hexagonal Au3Cu in P6_3/mmc, No. 194 by HSE → mean atomic volume 16.3 Å^3/atom [measured: Au3Cu (Pm-3m): volume 17.07 Å³/atom (diffraction)]
monoclinic NbSn2S3Te2Se in Cm, No. 8 by rev-vdW-DF2 → Nb-site bond length averaged over the 6 nearest neighbours 2.577 Å